Calculated properties

crystal, symmetry, system, functional, result, experimental value
tetragonal RuO2, P4_2/mnm, -, optB88-vdW, volume per atom 11 Å³/atom, volume = 10.45 Å³/atom (diffraction)
trigonal Al2InN3, P-3m1, -, DFT (PBEsol), ΔH_f -0.8 eV per atom, -
LiCu2Ge, Fm-3m, -, DFT-LDA, ΔH_f -0.2 eV per atom, -
B20 PtAl, P2_13, -, DFT (PBEsol), crystal density 12.78 g cm⁻³; average nearest-neighbour interatomic distance 2.596 Å; length of lattice vector a 4.868 Å; average Pt-site bond length (13 nearest neighbors) 2.791 Å, "density = 12.8 g/cm³ (X-ray), a = 4.855 Å (B20)"
3C-SiC, F-43m, -0.5% biaxial strain in the (001) plane, DFT (PBEsol), volume per atom 10 Å³/atom, unstrained SiC (F-43m): volume = 10.35 Å³/atom (diffraction)
cubic MgAgBi, F-43m, -, DFT (PBEsol), volume per atom 24 Å³/atom, -
Heusler ZrNi2In, Fm-3m, -, DFT (PBEsol), c44 77.73 GPa; Poisson's ratio (Hill) 0.329; aggregate compressional wave velocity V_P 5.175 km/s; transverse wave speed c_T in a polycrystalline solid 2.612 km/s; Debye temperature from elastic constants 352.6 K, -
C15 LaNi2, Fd-3m, -, DFT (PBEsol), N(E) within ~0.2 eV of E_F 0.587 states/eV per atom; Voigt–Reuss–Hill shear modulus 35.06 GPa; Young's modulus (Voigt–Reuss–Hill average) 95.61 GPa; c11 154.9 GPa; c12 97.42 GPa; c44 40.03 GPa, -